Within PBEsol, TaMo4 in P-1 is found to have an average volume per atom of 15.7 A^3/atom.
BaMg5P4 in #164 was studied in SG4, where its average volume per atom equals 21.6 A^3/atom.
PdNi2AgIn2 in #65 was studied in AM05, where its average volume per atom equals 17.5 A^3/atom.
Ta2CrIr in #123 (P = 8 GPa) was studied in LDA, where its average volume per atom equals 14.4 A^3/atom.
Within MACE-MPA-0+D3(BJ) (machine-learned potential), ScSb3Ga4O12 in P2 is found to have an average volume per atom of 13.1 A^3/atom.
Within PBEsol, ErFe2Si2 in #139 (-1% biaxial strain parallel to (001)) is found to have an average volume per atom of 14.2 A^3/atom.
Ta10SiGe in C2/m was studied in HSE12s, where its average volume per atom equals 17.4 A^3/atom.
Within rVV10, Hf2SeS in #74 is found to have an average volume per atom of 19.5 A^3/atom.
ZrTiTe4 in #10 was studied in HSE06+D3(BJ), where its average volume per atom equals 26.1 A^3/atom.
NiAu4Ag in #123 was studied in BEEF-vdW, where its average volume per atom equals 17.3 A^3/atom.
Experiment gives unstrained BaSi2 (P6/mmm) a volume of 26.87 Å³/atom (diffraction). BaSi2 (barium silicide) in #191 (uniaxial strain ε = -0.5% along [11-20]) was studied in HSE06, where its average volume per atom equals 24.8 A^3/atom.
Within PBEsol, HfCuAl in #129 is found to have an average volume per atom of 16.3 A^3/atom.
Mg2CdHg2Te5 in #160 was studied in PBEsol, where its average volume per atom equals 34.0 A^3/atom.
Rb2AgIrF6 in #225 was studied in PBEsol, where its average volume per atom equals 16.5 A^3/atom.
In experiments on unstrained Au (Fm-3m), the volume is 16.96 Å³/atom (diffraction). fcc gold (uniaxial strain ε = +3% along [110]) was studied in PBEsol, where its average volume per atom equals 17.1 A^3/atom.
Within EAM (force field), Ti2WPd in Immm is found to have an average volume per atom of 17.0 A^3/atom.
CsTaOBrCl3 in #1 was studied in SevenNet-l3i5+D3(BJ) (machine-learned potential), where its average volume per atom equals 27.0 A^3/atom.
Within PBEsol, Rb2K2Sr3CaSb4 in #42 is found to have an average volume per atom of 42.5 A^3/atom.
Within r2SCAN+SOC, Ti2Ge in #140 is found to have an average volume per atom of 16.1 A^3/atom.
FeB-type zirconium monogermanide was studied in PET-MAD-S 1.6 (machine-learned potential), where its average volume per atom equals 18.9 A^3/atom.
Within PBEsol, Ru2Pt in #155 is found to have an average volume per atom of 13.9 A^3/atom.
Within HSE06, La2ZnSn in #25 is found to have an average volume per atom of 28.9 A^3/atom.
CdZrSeO6 in P312 was studied in LDA+U, where its average volume per atom equals 11.9 A^3/atom.
Within HSE06, BSiPN4 in #146 is found to have an average volume per atom of 11.6 A^3/atom.
CaAg4Zn2 in #139 was studied in N12, where its average volume per atom equals 18.3 A^3/atom.
Pt3Ge in #140 was studied in HSE06, where its average volume per atom equals 15.1 A^3/atom.
Within HSE06, CaScZn4 in #47 is found to have an average volume per atom of 19.4 A^3/atom.
Within vdW-DF3-opt1, CsMg4PAs2 in P4/mmm is found to have an average volume per atom of 25.6 A^3/atom.
In experiments on NaGaH4 (Cmcm), the volume is 13.32 Å³/atom (diffraction). NaGaH4 in Cmcm was studied in optB88-vdW, where its average volume per atom equals 12.9 A^3/atom.
Within r2SCAN, Ba2SrWO6 in #225 is found to have an average volume per atom of 16.0 A^3/atom.
WMoS3Se in #156 (P = 1 GPa) was studied in LDA, where its average volume per atom equals 17.2 A^3/atom.
Measurements on Sc6WO12 (R-3) find a volume of 11.66 Å³/atom (diffraction). Within PET-MAD-S 1.6 (machine-learned potential), Sc6WO12 in #148 is found to have an average volume per atom of 11.3 A^3/atom.